Calculated properties

- (100) tetragonal V4Ru4Ir5 surface (I4/m), 4.8 Å film: r2SCAN E_vac − EF 4.6 eV
- tetragonal Ti2C (I41/amd), Ru_Ti center, 1 in 16: r2SCAN (remark: doubtful: it includes the strain energy of another functional's geometry) substitution energy 1.5 eV
- (101) tetragonal Sc3Cu2 surface (P4/mmm), 12.6 Å film: PBEsol E_vac − EF 3.7 eV
- tetragonal BaMg2AuAg (I4mm): PET-OMAD-S (machine-learned potential) V/N 25 Å³/atom
- (11-20) rhombohedral Ir3RhCo4 surface (R3m), 4.0 Å film: PBEsol+DMFT largest screened d-shell local moment in the paramagnetic phase 1.425 Bohr magnetons, largest instantaneous d-electron local moment 1.828 Bohr magnetons, quasi-particle mass in units of the bare band mass 2.898
- monoclinic CaTiF5 (C2/c): r2SCAN unit-cell parameter a 9.077 Å, lattice constant b 6.605 Å, cell parameter along the c axis 7.662 Å, conventional unit cell angle β 114.8 deg [observed: b = 6.614 Å (single crystal, X-ray diffraction, on the paper's own axes)]
- (100) tetragonal SrIrCoB2 surface (I-4m2), 7.5 Å film: r2SCAN calculated energy band gap 0.0 eV
- (10-10) rhombohedral SrAu2Cu surface (R-3m), 7.7 Å film: HSE06 (remark: doubtful) mean density of states in a window of roughly ±0.2 eV centred on EF 0.259 states/eV per atom
- monoclinic AlTa2W5 (Pm): LAK (remark: doubtful: it includes the strain energy of another functional's geometry) ΔEf 0.0 eV per atom
- cubic NpP (Pm-3m): LDA+SOC net magnetic moment μ 1.6 μ_B/atom
- cubic MgCu4In (F-43m): TM mean density of states in a window of roughly ±0.4 eV centred on EF 0.402 states/eV per atom
- tetragonal Hf2Ru (P4/mmm): PBEsol+DMFT largest screened d-shell local moment in the paramagnetic phase 0.059 Bohr magnetons, largest instantaneous d-electron local moment 1.460 Bohr magnetons, quasi-particle mass in units of the bare band mass 1.024
- IrCu, (100) film, about 11 Å thick ({111} on the underlying cubic axes), with Al for the outermost Cu: PBEsol E_vac − EF 5.1 eV
- K3InF4 (R3m): PBEsol B0 28 GPa
- monoclinic Ba2YS3 (C2/m): SevenNet-l3i5 (machine-learned potential) (remark: without LO-TO splitting) maximum zone-center phonon frequency (no LO-TO splitting) 234 cm^-1
- CaAuZn3 (Cmcm): r2SCAN V/N 19 Å³/atom
- triclinic Ta2RhNi8 (P-1): r2SCAN unit-cell parameter a 3.627 Å, lattice constant b 5.672 Å, cell parameter along the c axis 6.828 Å, crystal density 11.82 g/cm^3, mean nearest-neighbour distance 2.493 Å, mean interatomic distance between rhodium and its 12 nearest neighbouring atoms 2.598 Å
- (100) tetragonal MgGa2GeN4 surface (I-42m), 11.4 Å film: vdW-DF-cx (remark: doubtful: the gap is so narrow that the bands may be crossed or inverted) calculated energy band gap 0.1 eV
- cubic CdSe (F-43m), Sr_Cd center, 1 in 16: HSE06 calculated width of the largest electronic gap close to EF 1.590 eV, calculated energy gap between occupied and unoccupied states 1.590 eV [observed: undoped CdSe (cubic, F-43m): band gap = 1.77 eV (0 K value)]
- (0001) trigonal Rh2In3 surface (P-3m1), 5.5 Å film: HSE06 (remark: doubtful: it includes the strain energy of another functional's geometry) surface energy γ 1.0 J m-2
- tetragonal ZrPd14In (P4/mmm), neutral V_Pd center (site 2 of 5), 32-atom cell: r2SCAN+SOC mean density of states in a window of roughly ±0.4 eV centred on EF 0.958 states/eV per atom
- tetragonal BaMoO4, Mg_Mo center, 1 in 4: PBEsol+SOC (remark: doubtful) magnitude of the largest atomic orbital magnetic moment 0.003 Bohr magnetons
- cubic MgTi3C (Pm-3m), Cu_Mg center, 1 in 7: HSE06 substitution energy -0.1 eV
- rhombohedral Mg2PbMnO6 (R3), Sb_Pb center, 1 in 4: HSE06 total spin moment ms of the cell 13 Bohr magnetons
- KB2SbO6 (R-3), neutral Li interstitial, 40-atom cell: r2SCAN calculated width of the largest electronic gap close to EF 2.631 eV, calculated energy gap between occupied and unoccupied states 0.446 eV
- trigonal Ba3SrNb2O9 (P-3m1), Mg_Nb center, 1 in 4: PBEsol total spin moment ms of the cell 2.992 Bohr magnetons, highest spin magnetic moment among all atomic sites 0.707 Bohr magnetons
- Pt2SSe3, neutral V_Pt center (next to 2 S and 4 Se) in a sheet, 24-atom cell: PBEsol electron affinity 5.0 eV
- (11-20) hexagonal CaYPt4In2 surface (P-6m2), 11.3 Å film: PBEsol calculated energy band gap 0.0 eV
- HfNi5 (F-43m): PET-OMat-S (machine-learned potential) V/N 12 Å³/atom
- (100) tetragonal Pt8Ni surface (I4/mmm), 4.1 Å film: r2SCAN net magnetic moment μ 0.6 μ_B/atom
- orthorhombic Cu4In4SeS7 (Imm2): r2SCAN crystal density 4.884 g/cm^3, mean nearest-neighbour distance 2.361 Å, unit-cell parameter a 7.906 Å, lattice constant b 7.913 Å, cell parameter along the c axis 11.05 Å, mean interatomic distance between sulfur and its 4 nearest neighbouring atoms 2.403 Å
- monoclinic BiSb3S2Se4 (Pm): r2SCAN+D3(BJ) B0 24 GPa